First-principles data

silver orthothiophosphate (Ag3PS4) in Pmn21, orthorhombic
functional: the RPA on the volume (on r²SCAN's orbitals)
V_0 (RPA): 21.19 Å^3/atom
experiment: volume = 21.32 Å³/atom (diffraction)

Nb5Te in Cmmm, orthorhombic
functional: the RPA on the volume (on r²SCAN's orbitals)
V_0 (RPA): 18.33 Å^3/atom

ZrTaC2 in R-3m
functional: the RPA on the volume (on r²SCAN's orbitals)
V_0 (RPA): 11.85 Å^3/atom

Sc4P3Te in R-3m, rhombohedral
functional: the RPA on the volume (on r²SCAN's orbitals)
V_0 (RPA): 20.09 Å^3/atom

Na2BO2(OH) in Pnma, orthorhombic
functional: the RPA on the volume (on PBEsol's orbitals)
V_0 (RPA): 10.59 Å^3/atom
experiment: volume = 10.67 Å³/atom (diffraction)

AgAuZn2 in Fm-3m, cubic
functional: the RPA on the volume (on r²SCAN's orbitals)
V_0 (RPA): 15.55 Å^3/atom
experiment: volume = 15.60 Å³/atom (diffraction)

karrooite (magnesium dititanate) in Cmcm, orthorhombic
functional: the RPA on the volume (on r²SCAN's orbitals)
V_0 (RPA): 11.37 Å^3/atom
experiment: volume = 11.37 Å³/atom (diffraction)

HfCuGeAs in P4/nmm, tetragonal
functional: the RPA on the volume (on r²SCAN's orbitals)
V_0 (RPA): 16.28 Å^3/atom

NaBaBO3 in C2/m, monoclinic
functional: the RPA on the volume (on PBEsol's orbitals)
V_0 (RPA): 13.52 Å^3/atom
experiment: volume = 13.51 Å³/atom (diffraction)

ordered Na0.5Li0.5VO3 in C2/c, monoclinic
functional: the RPA on the volume (on PBEsol's orbitals)
V_0 (RPA): 12.48 Å^3/atom
experiment: volume = 13.27 Å³/atom (diffraction)

Ag3BiTe3 in R-3, rhombohedral
functional: the RPA on the volume (on r²SCAN's orbitals)
V_0 (RPA): 27.82 Å^3/atom

Th2Si3 in Imm2
functional: the RPA on the volume (on r²SCAN's orbitals)
V_0 (RPA): 23.01 Å^3/atom

CeYRh4 in F-43m, cubic
functional: the RPA on the volume (on r²SCAN's orbitals)
V_0 (RPA): 17.42 Å^3/atom

sodium cuprate(III) (NaCuO2) in C2/m, monoclinic
functional: the RPA on the volume (on PBEsol's orbitals)
V_0 (RPA): 11.53 Å^3/atom
experiment: volume = 11.44 Å³/atom (diffraction)

beta-zirconium monosilicide in Cmcm, orthorhombic
functional: the RPA on the volume (on r²SCAN's orbitals)
V_0 (RPA): 17.48 Å^3/atom
experiment: volume = 17.49 Å³/atom (diffraction)

Th2TcAl3 in P63/mmc, hexagonal
functional: the RPA on the volume (on r²SCAN's orbitals)
V_0 (RPA): 20.95 Å^3/atom

Li3SbSe4 in I-42m, tetragonal
functional: the RPA on the volume (on r²SCAN's orbitals)
V_0 (RPA): 24.79 Å^3/atom

rock-salt BaSe in Fm-3m
functional: the RPA on the volume (on r²SCAN's orbitals)
V_0 (RPA): 36.01 Å^3/atom
experiment: volume = 35.94 Å³/atom (diffraction)

Ta2Cu2Be15 in R-3m, rhombohedral
functional: the RPA on the volume (on r²SCAN's orbitals)
V_0 (RPA): 9.13 Å^3/atom

rutile MgF2 in P42/mnm
functional: the RPA on the volume (on r²SCAN's orbitals)
V_0 (RPA): 10.84 Å^3/atom
experiment: volume = 10.88 Å³/atom (diffraction)

Al4SiO8 in C2/m
functional: the RPA on the volume (on r²SCAN's orbitals)
V_0 (RPA): 9.62 Å^3/atom

Tl2BaTe2 in R-3m
functional: the RPA on the volume (on r²SCAN's orbitals)
V_0 (RPA): 38.64 Å^3/atom

SrYScTe4 in P2/m, monoclinic
functional: the RPA on the volume (on r²SCAN's orbitals)
V_0 (RPA): 33.91 Å^3/atom

La2ThH6 in I4/mmm, tetragonal
functional: the RPA on the volume (on r²SCAN's orbitals)
V_0 (RPA): 14.25 Å^3/atom